First-principles data

| Crystal | Space group | Functional | Volume [Å³ per atom] | observed |
|---|---|---|---|---|
| Ba4Sb2O | I4mm, #107 | PBEsol | 35 | Ba4Sb2O (I4/mmm): volume 33.55 Å³/atom (diffraction) |
| In2Ga2N3As | Pmm2, #25 | HSE06 | 16 | - |